Calculated properties

(310) FeCo₄ surface [I4/m, tetragonal]; RPBE; ΔE_ads of undissociated N₂ at the RPBE level -0.14 eV
Sr₂Al₂O₅ [Ima2, orthorhombic]; DFT (r2SCAN); volume 12.4 Å³ per atom
Cu₃₂MgHg₁₅O₆₄ [I4̄, tetragonal]; r²SCAN+U; formation enthalpy -0.58 eV per atom
Ti₃Re₂Cd [P4/mmm, tetragonal]; DFT (r2SCAN); bulk modulus K 159 GPa
(211) Fe₃B₂ surface [P4/mbm, tetragonal]; DFT (r2SCAN); γ_surf 2.66 J m-2
Ti3Zn3C [Fd-3m], (100) surface; DFT (r2SCAN); γ_surf 2.27 J m-2
BaTa₂O₆ [Pmc2₁, orthorhombic]; hybrid DFT (HSE06); formation enthalpy -3.10 eV per atom
(111) HfZnAl₂ surface [P4/mmm, tetragonal], slab: large; the study of adsorption in BEEF-vdW (on RPBE's structures); σ_BEEF-vdW(ΔE_ads(H)) 0.06 eV
SrCu₂Ge₂ [I4/mmm, tetragonal]; DFT (r2SCAN); mass per unit volume 6.49 g/cm^3; energy above the lowest-energy combination of other phases -15 meV/atom; atomization energy per atom 3.87 eV per atom; DOS at the Fermi level 0.31 per eV per atom
SrGa₂O₄ [P2₁/c, monoclinic]; hybrid DFT (HSE06); calculated direct band gap 4.93 eV
SrB₂O₄ [Pbcn, orthorhombic]; an optimally tuned hybrid (PBE-based, with a spin-orbit correction); calculated E_g^dir − E_g (optimally tuned hybrid) 0.10 eV
Gd₂Re₃Os [P6₃/mmc, hexagonal]; DFT (r2SCAN); degree of elongation of the equilibrium particle shape 1.05; Wulff shape flatness 1; surface area fraction of the dominant form on the equilibrium crystal shape 41 %; weighted surface energy of the Wulff shape 2.111 J m-2; formation energy of a 5 nm nanoparticle 0.134 eV per atom; Wulff shape sphericity Ψ 0.96
(111) C15 CaNi₂ surface [Fd3̄m, cubic]; RPBE; E_ads(H) from RPBE -0.767 eV
BiAl(BO₃)₂ [R3̄, rhombohedral]; HSEsol; formation enthalpy -2.42 eV per atom
Sc₅Ga₆ [Cmmm, orthorhombic]; DFT (r2SCAN) (remark: the magnetic order is undecided); max. atomic moment 0.13 μB; μ_0M 0.05 T; abs((N_↑ − N_↓)/(N_↑ + N_↓)) at E_F 28 %; energy advantage of parallel spin alignment over the best alternative arrangement 4 meV per magnetic atom
BaZnAs2O7 [P21/c]; DFT (r2SCAN); volume 14.7 Å³ per atom; vs expt.: volume 14.57 Å³/atom (293 K, diffraction)
Fe₆ZnInN₂ [C2/m, monoclinic]; r²SCAN+rVV10; total magnetic moment per atom 0.00 μB/atom
(101̄) Zr₃NiGe₃ surface [C2/m, monoclinic], no spin; DFT (r2SCAN); vacuum work function 3.63 eV
Ba16O15Se [Im-3m]; r²SCAN0; mass per unit volume 5.94 g/cm^3; energy above the lowest-energy combination of other phases 58 meV/atom
Cu2In2SeS3 [C2], (110) surface; r²SCAN+rVV10; γ_surf 0.63 J m-2
monoclinic GaTe; HSE06+D3; calculated direct band gap 1.57 eV; calculated E_gap with SO coupling 1.46 eV; mass per unit volume 5.74 g/cm^3; energy above the lowest-energy combination of other phases -67 meV/atom; vs expt.: band gap 1.66 eV (layered, 300 K), band gap 1.8 eV (layered, 0 K), density 5.44 g/cm³ (monoclinic)
(210) Nb₆IrAu surface [Pm3̄, cubic]; DFT (r2SCAN); γ_surf 2.59 J m-2
Sc₂ZrCo [Pnma, orthorhombic]; DFT (r2SCAN); mass per unit volume 4.94 g/cm^3; energy above the lowest-energy combination of other phases 49 meV/atom; atomization energy per atom 4.74 eV per atom; DOS at the Fermi level 1.02 per eV per atom
KV₃O₇ [C2/m, monoclinic]; DFT (r2SCAN); calculated band-gap energy 0.47 eV
(001) MnRh₁₆Pt₇ surface [Cm, monoclinic]; DFT (r2SCAN); γ_surf 2.39 J m-2
LaZn2Al2 [I4/mmm]; r²SCAN, from the Fermi surface; average plasma frequency ω_p 4.75 eV
HgZnAsBr [Pmma]; DFT (r2SCAN); volume 28.5 Å³ per atom
(0001) Bi₂SnSe₄ surface [R3̄m, rhombohedral]; DFT (r2SCAN); γ_surf 0.04 J m-2
Y₄Pt₃Si [Pmm2, orthorhombic]; DFT (r2SCAN); volume 22.3 Å³ per atom
(013) Ca₂PtN₂ surface [Immm, orthorhombic]; DFT (r2SCAN); vacuum work function 2.16 eV
K₂MnSe₂ [Ibam, orthorhombic]; DFT (r2SCAN); volume 30.1 Å³ per atom; vs expt.: volume 30.44 Å³/atom (diffraction)
Ca₂Hf₇O₁₆ [R3̄, rhombohedral], interstitial F (Fᵢ); DFT (r2SCAN); volume occupied by a single inserted F atom 4.0 Å³; change in the cell's net magnetic moment due to a single fluorine interstitial 1 μB